We ran LDA on GaCuSi2O6 (R3) (under biaxial strain of +1% in the (0001) plane) and found that its electron effective mass is 0.38 m_e.

When Pt5Cu (P-6m2) is calculated with optB88-vdW, the density of states within about 0.2 eV of the Fermi level is 1.311 states/eV per atom.

When Co2BaGe (P63/mmc) (external pressure of 6 GPa) is calculated with r²SCAN (remark: doubtful), the volume is 20 Å³/atom.

We ran GGA-PBEsol on ordered In0.25Al0.75N (Pm) (+3% (001) biaxial strain, out-of-plane dimension fixed) and found that its energy relative to the unstrained cell is 25.84 meV/atom and its mean in-plane stress, positive in tension is 11.37 GPa.

When Ga4CaO7 (C2/c) is calculated with PET-OMat-S+D3(BJ) (machine-learned potential), the volume is 14 Å³/atom. As measured, Ga4CaO7 (C2/c) has a volume of 13.36 Å³/atom (diffraction).

When scandium digermanate (Sc2Ge2O7) (C2/m) (with the lattice vectors of Sc2Si2O7) is calculated with LAK, the hole mass (harmonic mean over directions) is 1.701 m_e.

We ran HSE on Cr3Co7 (C2/m) (on the lattice of Cr3Ir7) and found that its computed band gap is 0.0 eV.

We ran r²SCAN+SOC on Y3Zn2Ga (P-3m1) (+1.6% biaxial strain in the (0001) plane) and found that its density of states within about 0.2 eV of the Fermi level is 0.736 states/eV per atom, its energy relative to the unstrained cell is 5.634 meV/atom and its mean in-plane stress, positive in tension is 2.413 GPa.

We ran r²SCAN on BiIn3Te4 (I4/mmm) and found that its formation energy is -0.3 eV/atom.

We ran GGA-PBEsol on ThRhP (F-43m) and found that its electron effective mass is 0.29 m_e.

When ordered SnW0.5Mo0.5Se4 (P3m1) is calculated with rev-vdW-DF2, the volume is 23 Å³/atom.

When Be7HgS6Se2 (P3m1) is calculated with GGA-PBEsol, the median energy of the optical transitions is 6.557 eV.

We ran HSE on WMoSe4 (Cmm2) and found that its computed band gap is 1.5 eV. In the lab, Mo0.5W0.5Se2 (monolayer, P63/mmc) shows an optical gap of 1.65 eV (monolayer, 12 K, photoluminescence).

When ScNi2TaO6 (R3) is calculated with PBEsol+SOC, the largest spin moment on one atom is 1.369 μB and the largest orbital moment on one atom, in size is 0.128 μB.

When ordered FePd6Zn0.5Hg0.5 (I4/mmm) (AFM stacking of FM (101) layers) is calculated with GGA-PBEsol, the density of states within about 0.4 eV of the Fermi level is 1.003 states/eV per atom, the largest spin moment on one atom is 3.252 μB and the energy relative to the ferromagnetic start is 149.6 meV per Fe atom.

When Ni8Mg (I4/mmm) is calculated with MACE-MPA-0 (machine-learned potential), the formation energy is 0.0 eV/atom.

When WCo2Zn (P4/mmm) is calculated with HSE, the formation energy is 0.4 eV/atom.

When YLuFe2CGe2 (Cm) is calculated with PET-OMat-S (machine-learned potential), the shear modulus (Hill average) is 65.14 GPa, the Young's modulus (Hill average) is 164.8 GPa, the Poisson's ratio (Hill average) is 0.265, the longitudinal speed of sound in a polycrystal is 5.047 km/s, the transverse speed of sound in a polycrystal is 2.853 km/s and the elastic Debye temperature is 376.5 K.

When Pd2AuCuSn4 (P-31m) is calculated with r²SCAN+SOC, the formation energy is -0.3 eV/atom.

We ran r²SCAN on Zn6FePtBa2 (Fm-3m) (external pressure of 2 GPa) and found that its volume is 22 Å³/atom.

When ordered In0.625Ga0.375Se (P3m1) is calculated with LDA, the computed smallest direct gap is 0.286 eV.

When AgNb4 (Fmmm) is calculated with GGA-PBEsol, the volume is 17 Å³/atom.

When Ge2SiN4 (I-42d) (-2% [001] uniaxial strain) is calculated with evGW0@PBEsol, the onset of strong absorption (10 per μm) is 6.092 eV, the reflectance at 589 nm is 12.85 %, the refractive index at 589 nm is 2.118, the extinction coefficient at 589 nm is 0.000, the refractive index at 193 nm is 2.578 and the extinction coefficient at 193 nm is 0.195.

When spinel zinc gallium oxide (Fd-3m) (under biaxial strain of +1.5% in the (001) plane) is calculated with GGA-PBEsol, the electron effective mass is 0.23 m_e.

When Cu3AuPd (C2/c) is calculated with GGA-PBEsol, the formation energy is -0.1 eV/atom.

When NbW4PtAl2 (Pm) is calculated with PET-OMAD-S (machine-learned potential), the shear modulus (Hill average) is 92.21 GPa, the Young's modulus (Hill average) is 243.5 GPa, the Poisson's ratio (Hill average) is 0.320, the longitudinal speed of sound in a polycrystal is 4.918 km/s, the transverse speed of sound in a polycrystal is 2.529 km/s and the elastic Debye temperature is 338.1 K.

When Ti2AuNiCu2In2 (P-4m2) is calculated with GGA-PBEsol, the volume is 15 Å³/atom.

When Cu4PtNi3 (P2/m) is calculated with optPBE-vdW (remark: doubtful: it includes the strain energy of another functional's geometry), the formation energy is 0.0 eV/atom.

When PbMgBa6O2 (Fm-3m) is calculated with r²SCAN+rVV10, the volume is 33 Å³/atom.

We ran GGA-PBEsol on strontium metaniobate (SrNb2O6) (Pmma) and found that its onset of strong absorption (10 per μm) is 3.151 eV, its reflectance at 589 nm is 20.43 %, its refractive index at 589 nm is 2.650, its extinction coefficient at 589 nm is 0.000, its refractive index at 193 nm is 1.543 and its extinction coefficient at 193 nm is 0.991.

When ordered TiI2.5Br0.5 (Amm2) (under biaxial strain of +1% in the (001) plane) is calculated with LDA, the density of states within about 0.2 eV of the Fermi level is 0.969 states/eV per atom, the energy relative to the unstrained cell is 1.609 meV/atom and the mean in-plane stress, positive in tension is 0.584 GPa.

When NiAl3 (Pmmm) (-1.6% biaxial strain in the (001) plane) is calculated with PET-OMAD-S (machine-learned potential) (remark: without LO-TO splitting), the highest zone-center phonon is 388 cm-1.